TaAl₂B₆ [R-3m]; PET-OMAD-S (machine-learned potential); average volume per atom 8.7 Å³ per atom
KH [Fm-3m]; DFT-PBEsol; average volume per atom 21.6 Å³ per atom [observed: volume 23.15 Å³/atom (diffraction)]